Computed values

At the HISS level, the Pt1 Rh3(0001) surface (space group P6₃/mmc) (thickness t = 8.8 Å) shows a DOS within ~0.2 eV of EF of 0.986 states/eV per atom.

According to DFT (r2SCAN), the Co1 Ir3 Ru3(112̄0) surface (space group R3m) (thickness t = 5.3 Å) (remark: doubtful) has a surface energy of 3.0 J m⁻².

According to HISS, Ir3 Pt1 (space group P4/mmm) has a DOS within ~0.4 eV of EF of 0.764 states/eV per atom.

At the DFT (LDA) level, Se_As (site 2 of 3) in As5 In6 Sb1 (space group P1̄) (substitution level 1/10) (remark: doubtful: it includes the strain energy of another functional's geometry) shows a substitutional energy of -0.9 eV.

At the DFT-PBEsol level, Mo_Mn in Ga5 Mn2 (space group P4/mbm) (substitution level 1/12) shows a cell parameter a of 8.688 Å, a cell length c of 2.660 Å, a doped-site bond distance d_avg, averaged over the 12 nearest neighbours of 2.674 Å and a relative change in volume per atom of 1.330 %.

At the r²SCAN+D3(BJ) level, the (010) surface of Ba2CaUO6 (space group P21/c) (6.1 Å film) shows a surface energy of 1.3 J m⁻².

At the hybrid DFT (HSE06) level, As1 Ga1 In3 P1 Sb2 (space group Amm2) shows an E_f of -0.2 eV per atom.

According to hybrid DFT (HSE06), ZnCo2O4 (space group Fd-3m) has a calculated largest Eg near the Fermi energy of 3.293 eV and a calculated electronic gap between occupied and empty levels of 3.293 eV. In experiments on ZnCo2O4 (Fd-3m), the band gap is 1.3 eV (film, x-ray photoemission and absorption with optical spectroscopy).

At the optPBE-vdW level, the Ca3 Sr1 Zn2(110) surface (space group P4mm) (thickness t = 10.5 Å) shows a calculated electronic band gap of 0.0 eV.

At the DFT (r2SCAN) level, the Fr2 I5 Tl3(010) surface (space group C2/m) (thickness t = 10.1 Å) shows a valence band maximum below the vacuum level of 5.0 eV.

At the DFT-PBEsol level, the Co1 O4 V1(100) surface (space group C2/m) (thickness t = 16.6 Å) shows an E_vac − E_CBM of 7.3 eV.

At the DFT-PBEsol level, Cd1 Cs2 K2 P2 (space group R3̄m) shows a calculated largest Eg near the Fermi energy of 0.763 eV and a calculated electronic gap between occupied and empty levels of 0.763 eV.

According to DFT-PBEsol, As5 In6 N1 (space group P3m1) has a calculated electronic gap between occupied and empty levels of 0.000 eV.

According to r²SCAN+rVV10, fluorite-type cobalt disilicide (space group Fm3̄m) has an average volume per atom of 12 Å³ per atom. Experimentally, it has a volume of 12.87 Å³/atom (diffraction).

According to r²SCAN+SOC, Ge1 Nb4 Se8 (space group C2/m) has a DOS within ~0.4 eV of EF of 0.487 states/eV per atom.

At the hybrid DFT (HSE06) level, Fe substituting for Ga (site 6 of 7) in Ga7AlP2As6 (space group R3m) (1 in 21) (remark: doubtful: the moment doesn't fit the electron count, so bands are partly filled on this k-mesh) shows a calculated largest Eg near the Fermi energy of 0.688 eV, a calculated electronic gap between occupied and empty levels of 0.000 eV, a total spin magnetic moment of the cell of 4 μB and a max. atomic spin moment ms of 3.586 μB.

At the DFT (r2SCAN) level, the Au1 Nb1(100) surface (space group Cmme) (thickness t = 7.2 Å) shows a DOS within ~0.2 eV of EF of 0.595 states/eV per atom.

At the HISS+SOC level, the Al1 Ga1 N1 Sb1(010) surface (space group Cc) (thickness t = 3.7 Å) shows a calculated electronic band gap of 2.4 eV.

According to OFR2, Ru_Co in L21 Co₂FeSi (substitution level 1/16) (remark: doubtful) has a total spin magnetic moment of the cell of 44.25 μB.

At the DFT-PBEsol level, lanthanum scandate (space group P2₁/m) shows an electron effective mass of 0.74 mₑ.

According to DFT (r2SCAN), the Ir1 La3(100) surface (space group Pnma) (thickness t = 11.0 Å) has a mean nearest-neighbour (NN) spacing of 2.813 Å, a slab thickness between the outermost nuclei of 10.10 Å and a closest atom–atom distance of 2.607 Å.

According to DFT (r2SCAN), Ca2Pd4SnSi3 (space group P-4m2) has a DOS within ~0.4 eV of EF of 0.442 states/eV per atom.

At the hybrid DFT (HSE06) level, Cl_O (site 3 of 3) in tricalcium silicate (space group P6₃mc) (substitution level 1/20) shows a cell parameter a of 7.319 Å, a cell length c of 5.583 Å, an avg. dopant–NN distance of 2.482 Å and a relative change in volume per atom of 3.968 %.

At the hybrid DFT (HSE06) level, Cd_Mg in Ga1 Mg1 Pt2 (space group I4/mmm) (substitution level 1/8) shows a substitutional energy of 1.5 eV.